Simulation summary

Within PET-OMat-S (machine-learned potential), Sn8GeC7 (P-4) (remark: without LO-TO splitting) is found to have an ω_max(Γ) of 1657 cm⁻¹.
Within PBEsol, WO3 (P-421m) (-1.6% uniaxial strain along [001]) is found to have a V/N of 14 Å³ per atom. Measurements on unstrained WO3 (P21/c) find a volume of 13.24 Å³/atom (diffraction).
WNi4Al (F-43m) (on the lattice of WMn4Al) was studied in HSE03 (remark: doubtful), where its net magnetic moment μ equals 0.9 μB per atom.
Rb2LaReN4 (I-4) was studied in HSE12s, where its theoretical E_g equals 2.9 eV.
C16H12N2O8PtS4 (P-1) (at 4 GPa) was studied in HSE06+D3(BJ) (remark: doubtful: the cell isn't fully relaxed; without LO-TO splitting), where its ω_max(Γ) equals 3296 cm⁻¹.
Within r²SCAN, Mg2TiPb (P4/mmm) (cell parameters taken from Mg2TiHg) is found to have a density of states within about 0.2 eV of the Fermi energy of 0.546 states/eV per atom, a Fermi velocity averaged over the Fermi surface of 4.050 10⁵ m/s, a G_Hill of 55.72 GPa, an E_Hill of 138.7 GPa, an elastic stiffness c11 of 155.5 GPa and an elastic stiffness c12 of 76.86 GPa.
tetragonal spinel ZnV2O4 ((100) biaxial strain, ε_∥ = +3%, ε_⊥ = 0) was studied in HSE06, where its maximum local spin moment equals 1.838 μB. In experiments on unstrained ZnV2O4 (I41/amd), the ordered moment is 0.65 μB (for V, 1.8 K, neutron powder diffraction).
Within BEEF-vdW, ZrTa2Fe3 (P4/mmm) (without spin polarization) is found to have a V/N of 15 Å³ per atom.
Within PBEsol, Y4Co3Zn (Pmm2) ((010) biaxial strain, ε_∥ = +1%, ε_⊥ = 0) is found to have an avg. NN distance r_NN of 2.598 Å, a shortest Y–X distance (X in the first shell) of 2.782 Å and a distance from Y to its farthest first-shell neighbor of 3.222 Å.
V3InO7 (P21/m) was studied in PBE+U, where its maximum local spin moment equals 1.880 μB.
Within r2SCAN+D3(BJ), As2SO2 (P1) is found to have a V/N of 19 Å³ per atom.
Within WC, Y3Ru2Sn (P4/mmm) is found to have a density of states within about 0.2 eV of the Fermi energy of 0.447 states/eV per atom.
Within AM05, HfZr4N5 (I4/mmm) is found to have a density of states within about 0.2 eV of the Fermi energy of 0.327 states/eV per atom.
Within r2SCAN+D3(BJ), AgAuS (Ima2) (P1 ordered phase, 50% dissimilar pairs) is found to have a ρ of 8.385 g/cm3, an avg. NN distance r_NN of 2.384 Å, a unit-cell parameter a of 8.096 Å, a b-axis lattice constant of 8.021 Å and a lattice parameter c of 8.219 Å. As measured, AgAuS (petrovskaite) has a density of 9.44 g/cm³ (X-ray density).
Mg2MnWO6 (P21/c) (no spin) was studied in SCAN (remark: doubtful: it includes the strain energy of another functional's geometry), where its ΔE vs. FM start equals 2051 meV per Mn atom.
Within PBEsol, Hf2V3Fe (R-3m) is found to have a reflectance at 589 nm of 63.53 % and a 193 nm refractive index of 1.189.
In2B4N3As3 (Amm2) was studied in r2SCAN+D3(BJ), where its V/N equals 16 Å³ per atom.
Within vdW-DF3-opt2, H8NC3Cl (P21/c) is found to have a m_e* of 2.00 m_0.
RuIrNi3Al5 (P-1) (P-1 order with 67% unlike pairs) was studied in HSE06 (remark: doubtful: it includes the strain energy of another functional's geometry), where its ΔE vs. Cm order equals 1.998 meV atom⁻¹.
Cu3AgPb2Te6 (P1) (+3% axial strain in the [001] direction) was studied in LDA, where its theoretical E_g equals 0.0 eV.
BaLa2FeS5 (I4/mcm) (spins antiparallel between neighbouring (101) planes) was studied in PBEsol, where its net magnetic moment μ equals 0.0 μB per atom.
Within PBEsol, V2CuZn (Ama2) is found to have a ΔE_f of 0.1 eV per atom.
W3As4 (I4/mmm) was studied in HSE06, where its ΔE_f equals 0.2 eV per atom.
Pt4In3Sn (I4/mmm) was studied in rev-vdW-DF2 (remark: doubtful: it includes the strain energy of another functional's geometry), where its ΔE_f equals -0.2 eV per atom.
Within r2SCAN-L, MoPd3Si2 (P4/mmm) is found to have a density of states within about 0.2 eV of the Fermi energy of 0.641 states/eV per atom.
Within HSE06, Al5PAs3Sb (C222) (C2 ordered phase, 40% dissimilar pairs) is found to have a ΔE_f of -0.5 eV per atom.
Nb5C4N (R-3m) was studied in OFR2, where its V/N equals 11 Å³ per atom.
Sn4SiGe3 (R3m) (+1.5% axial strain in the [0001] direction) was studied in r²SCAN, where its unit-cell parameter a equals 4.292 Å, its lattice parameter c equals 43.19 Å, its ρ equals 5.210 g/cm3, its avg. NN distance r_NN equals 2.602 Å, its shortest Si–X distance (X in the first shell) equals 2.577 Å and its distance from Si to its farthest first-shell neighbor equals 2.631 Å.
La2AsBi (Imma) was studied in r²SCAN, where its V/N equals 33 Å³ per atom.
TaRh2Al5 (I4/mmm) (6 GPa) was studied in PBEsol, where its V/N equals 14 Å³ per atom.
Cd3Y3RhCuZn (P-62c) was studied in PBEsol, where its ΔE_f equals -0.4 eV per atom.
TlGeTe3 (P21/m) (2 GPa) was studied in PBEsol (remark: doubtful: the cells may differ in a second way, such as a distortion that only some of them made, so their differences needn't come from the stated change), where its density of states within about 0.2 eV of the Fermi energy equals 0.370 states/eV per atom.